Na6W6O19(SeO3)2 (C2): calculated and measured properties

Volume
- calculated, r2SCAN: 13.15 Å³/atom
- measured: 13.12 Å³/atom (298 K, diffraction)